With r2SCAN, we obtain for HgCsBr3 (Pm-3m, #221) (under uniaxial strain of -2% in the [111] direction) a calculated band gap of 0.00 eV. When unstrained HgCsBr3 (trigonal noncentrosymmetric, P32) is measured, the band gap is 3.0 eV (powder, UV-vis diffuse reflectance). With PBEsol, we obtain for TaSbO5 (Pm, #6) a calculated band gap of 1.50 eV. With r2SCAN, we obtain for MoSiAs (P4/nmm, #129) a calculated band gap of 0.00 eV. With HSE06, we obtain for SnTiS4 (P3m1) a calculated band gap of 1.25 eV. Calculations on MnB2ZrO6 (R-3) (on the lattice of MgB2ZrO6) with PBEsol yield a calculated band gap of 1.62 eV. With rSCAN, we obtain for NbBiPb2O6 (P4/mmm, #123) a calculated band gap of 0.00 eV. Calculations on ordered Sc0.25Al0.75N (Pm-3m, #221) (under an applied pressure of 4 GPa) with PW91 yield a calculated band gap of 2.08 eV. With AM05, we obtain for Ca2BaF6 (P-3m1, #164) (biaxial ε∥ = +0.8%, (0001) plane) a calculated band gap of 6.82 eV. Calculations on scandium aluminate (ScAlO3) (R3c, #161) with HSE06 yield a calculated band gap of 6.62 eV. With PBE+D3(BJ), we obtain for cassiterite (tin dioxide) (under uniaxial strain of +1.6% in the [001] direction) a calculated band gap of 0.72 eV. Measurements on unstrained SnO2 (P42/mnm) find a band gap of 3.6 eV (bulk). With HSE06@PBE, we obtain for monoclinic indium germanate ((001)-plane biaxial strain: +3%, cell clamped out of plane) a calculated band gap of 3.22 eV. As measured, unstrained In2Ge2O7 (C2/m) has a band gap of 4.43 eV. Calculations on Al2AgCuSe4 (I-4, #82) (biaxial ε∥ = +1%, (001) plane) with PBEsol yield a calculated band gap of 0.87 eV. Calculations on ordered PbS0.5Se0.5 (P2/m, #10) (biaxial ε∥ = +1%, (010) plane) with HSE06 yield a calculated band gap of 0.66 eV. In the lab, unstrained PbS0.5Se0.5 (alloy, Fm-3m) shows a band gap of 0.33 eV (300 K). Calculations on BaSrZr2O6 (Pmm2) with PBE0 yield a calculated band gap of 5.52 eV. Calculations on SnSiO4 (Cmmm) with HSEsol yield a calculated band gap of 4.01 eV. With HSE06@PBE, we obtain for sinoite (disilicon dinitride oxide) (biaxial ε∥ = -2%, (001) plane) a calculated band gap of 6.84 eV.